First-principles data

compound, space group, system, theory, result, measured
MgCdVO4, Cm, -, optB88-vdW, net magnetization 0.1 μ_B/atom, -
WNi3Ga2, P4/mmm, -, DFT-HSE06, theoretical VBM–CBM gap 0.0 eV, -
Ag3Tl2BiO6, C2/m, -0.8% biaxial strain in the (100) plane, DFT-PBEsol, strain-induced change in total energy 0.661 meV/atom; ⟨σ∥⟩ (tension positive) -0.787 GPa, -
Sc2Ti4O11, C2/m, -, r2SCAN+D3(BJ)-ATM, ΔHf -3.4 eV atom⁻¹, -
Mo2PtB2, Immm, -, MACE-MPA-0 (machine-learned potential), ΔHf -0.4 eV atom⁻¹, -
L12 Ni3Sn, Pm-3m, -0.8% uniaxial strain along [001], SCAN+rVV10, theoretical VBM–CBM gap 0.0 eV, "unstrained Ni3Sn (P63/mmc): band gap = 0 eV (a metal, no gap)"
Sc6N3SO2, C2/m, -, DFT-PBEsol, ΔHf -2.4 eV atom⁻¹, -
AgCdSeF, P4/nmm, -, DFT-r2SCAN, N(E) within ~0.2 eV of EF 0.115 states/eV per atom, -
Zr2NbCo2, Immm, +1.2% biaxial strain in the (001) plane, MACE-MPA-0 (machine-learned potential), strain-induced change in total energy 3.774 meV/atom; ⟨σ∥⟩ (tension positive) 2.882 GPa, -
Mn3HgTe4, P1, +1.5% uniaxial strain along [010], r2SCAN+rVV10, largest atomic spin magnetic moment 4.506 μ_B, -
HfRe, Pm-3m, on the lattice of TiRe, DFT-r2SCAN, λe-ph 0.267; average distance an electron travels between collisions at 300 K 19.30 nm, -
ZrSi, Fm-3m, -, DFT-r2SCAN, ΔHf -0.8 eV atom⁻¹, "ZrSi (phase not stated): formation enthalpy = -35.4 kcal/mol, or -0.768 eV/atom (298 K)"